Calculated properties

## MoW2Nb8 (#12), (110)-oriented surface, 8.5 Å film
MS0 results
work function Φ: 3.8 eV

## Zn2GeSiAs4 (#82)
PBEsol results
formation energy from the elements: -0.1 eV per atom

## HAlSO5 (C2/c)
r2SCANh results
calculated largest gap near EF: 7.625 eV
calculated ε(lowest unoccupied) − ε(highest occupied): 7.625 eV

## H2CoSO5 (#15), N substituting for O (next to 1 H and 1 S), 5% N
vdW-DF-cx results
total spin magnetic moment of the cell: 13 μ_B
max. atomic spin moment ms: 2.703 μ_B

## LaSc3Al8 (Cm), Hf substituting for Sc (next to 12 Al, 3 La and 1 Sc), 1 in 9
PET-OMat-S (machine-learned potential) results
ΔE_sub: 0.5 eV

## Cs5CuAs2 (R-3m), (10-10) surface, 8.8 Å film
r²SCAN results
surface energy γ: 0.3 J/m^2

## SnGe11 (#115), Al substituting for Ge (site 1 of 6), 1 in 44
PBEsol results
calculated ε(lowest unoccupied) − ε(highest occupied): 0.000 eV

## Hg3SSe2 (#9), (010)-oriented surface, 6.4 Å film
HSE06 results
calculated lowest direct bandgap: 1.417 eV

## Y3Co2Sn3 (C2/m), (010) surface, 4.3 Å film
AM05 results
near-Fermi-level density of states (DOS, window half-width ≈ 0.2 eV): 0.787 states/eV per atom

## Zn2Ni3W (#123), (110)-oriented surface, 11.3 Å film
r2SCAN+rVV10 results
near-Fermi-level density of states (DOS, window half-width ≈ 0.2 eV): 0.556 states/eV per atom

## PdPtFe3Mn (#25), (110)-oriented surface, 8.5 Å film
PBEsol results
remark: doubtful
magnetic moment: 1.4 Bohr magnetons per atom

## BeMgSe2 (#8), neutral vacant Se site (next to 2 Be), 48-atom cell
HSE06 results
mean radial displacement of the defect's first coordination shell (positive outward): 0.166 angstrom
greatest distance moved by any host atom: 0.513 angstrom

## PtTi5 (#65)
PET-OMat-S (machine-learned potential) results
cell volume per atom: 17 A^3/atom

## Tl2MgCl4 (#12)
vdW-DF-C09 results
orientationally averaged effective hole mass (harmonic average): 1.183 m_e

## Ag2SbF8 (#12)
BEEF-vdW results
calculated energy band gap: 0.0 eV

## Sn2In5 (#12), (001)-oriented surface, 7.4 Å film
HSE06 results
remark: doubtful: it includes the strain energy of another functional's geometry
surface energy γ: 0.4 J/m^2

## BiSeBr (#156), 2D slab, 2 layers
r2SCAN+D3(BJ) results
calculated lowest direct bandgap: 1.723 eV
measured: BiSeBr (Pnma): smallest direct gap 1.54 eV (film, room-temperature photoluminescence peak)

## V3Se4 (#12)
PET-OMat-S (machine-learned potential) results
remark: not the ground state
cell volume per atom: 18 A^3/atom
measured: volume 18.24 Å³/atom (diffraction)

## MgBa2SbO6 (#225), neutral native O interstitial, 30-atom cell, from the pure elements
MACE-MPA-0 (machine-learned potential) results
remark: doubtful
formation energy E_f: 1.0 eV

## alpha-UO3 (#164)
PBEsol results
formation energy from the elements: -3.0 eV per atom
measured: UO3 (orthorhombic): formation enthalpy -1223.8 kJ/mol (298 K)

## CrRuIrGa, (110) film, about 10 Å thick, with Mo for the outermost Cr
r²SCAN results
work function Φ: 4.8 eV

## NbZr5C5 (#12), (100)-oriented surface, 14.7 Å film
r2SCAN+SOC results
near-Fermi-level density of states (DOS, window half-width ≈ 0.2 eV): 0.373 states/eV per atom

## AlIn4Mg3Ba2 (#115)
LDA results
near-Fermi-level density of states (DOS, window half-width ≈ 0.4 eV): 0.447 states/eV per atom

## In2TlScCl6 (#146), Zn substituting for Tl, 1 in 4
PBEsol results
total spin magnetic moment of the cell: 1 μ_B
max. atomic spin moment ms: 0.202 μ_B